r²SCAN predicts that CaYSbS (R3m) has a V/N of 27.0 A^3/atom.
GGA-PBEsol predicts that Sr$_{3}$Mn$_{2}$O$_{8}$ (No. 166) has a V/N of 13.4 A^3/atom.
HSE06+D3(BJ) predicts that HfTeSe (No. 12) (pressure: 2 GPa) has a V/N of 25.0 A^3/atom.
GFN1-xTB (tight binding) predicts that AlB$_{7}$N$_{8}$ (No. 156) (biaxially strained by -0.5% in the (0001) plane) has a V/N of 6.5 A^3/atom.
EAM (force field) gives Ti3Mo2 (R-3m) (+2% biaxial strain in the (0001) plane) a V/N of 17.3 A^3/atom.
OFR2 predicts that MgCdS$_{2}$ (No. 8) has a V/N of 23.5 A^3/atom.
LDA predicts that Pb$_{2}$MgSnTe$_{4}$ (No. 166) has a V/N of 30.3 A^3/atom.
r2SCAN+SOC gives Ti2Au (I4/mmm) a V/N of 16.9 A^3/atom.
HISS predicts that InScTi$_{2}$Ag$_{2}$ (No. 107) (remark: doubtful) has a V/N of 19.4 A^3/atom.
vdW-DF3-opt1 predicts that YScO3 (Imma) (at 15 GPa) has a V/N of 11.4 A^3/atom.
HSE06 predicts that Mg$_{2}$Hg$_{2}$SSe$_{3}$ (No. 156) has a V/N of 27.0 A^3/atom.
AM05 gives ZnMoN2 (P63/mmc) (+1% biaxial strain in the (0001) plane) a V/N of 9.8 A^3/atom.
rVV10 predicts that Ga2Se2Te (R3m) has a V/N of 24.8 A^3/atom. Experiment gives Ga2Se2Te (I41md) a volume of 28.26 Å³/atom (diffraction).
GGA-PBEsol predicts that calcium indium oxide (No. 227) has a V/N of 14.2 A^3/atom.
r²SCAN gives Rh$_{2}$NiIn$_{4}$ (No. 139) a V/N of 18.1 A^3/atom.
MS-PBEl predicts that Y3Ir2Au (P4/mmm) has a V/N of 21.0 A^3/atom.